Simulation summary

formula & symmetry & method & S-wave velocity of the polycrystalline material [km s⁻¹] & Debye temperature from elastic constants [K] & experiment \\
\hline
Si & Ia-3 & vdW-DF-C09 & 4.861 & 604.5 & Debye temperature = 517 K (polycrystal, calorimetric, low-temperature heat capacity); Si (Fd-3m): transverse speed of sound = 5420 m/s (average value) \\
SrSnS$_2$ & #14 & DFT-PBEsol & 2.085 & 235.1 & - \\